Calculated properties

| crystal | symmetry | case | method | remark | result | observed |
|---|---|---|---|---|---|---|
| SiSSe | P2_1/c | - | rev-vdW-DF2 | - | lowest photon energy hν with α ≥ 10 μm⁻¹ 3.203 eV; reflectance at 589 nm 21.82 %; index of refraction at 589 nm 2.753; absorption index k at 589 nm 0.000; index of refraction at 193 nm 2.409; absorption index k at 193 nm 1.815 | - |
| BiTiBa2Se6 | R-3 | lattice parameters set to Sr2TiBiSe6 values | PBEsol | doubtful: the average over energy may be far from the value at the Fermi level itself, and can even change the other way | DOS within ~0.2 eV of EF 0.541 states/eV per atom | - |
| C12H16CdN2O8 | C2/m | external pressure of 3 GPa | rVV10 | - | harmonic mean of the directional hole effective masses 2.779 m_0 | - |
| NbF5 (niobium(V) fluoride) | P4/n | external pressure of 3 GPa | rev-vdW-DF2 | - | cell volume per atom 12 Å3/atom | NbF5 (C2/m) at ambient pressure: volume 14.72 Å³/atom (diffraction) |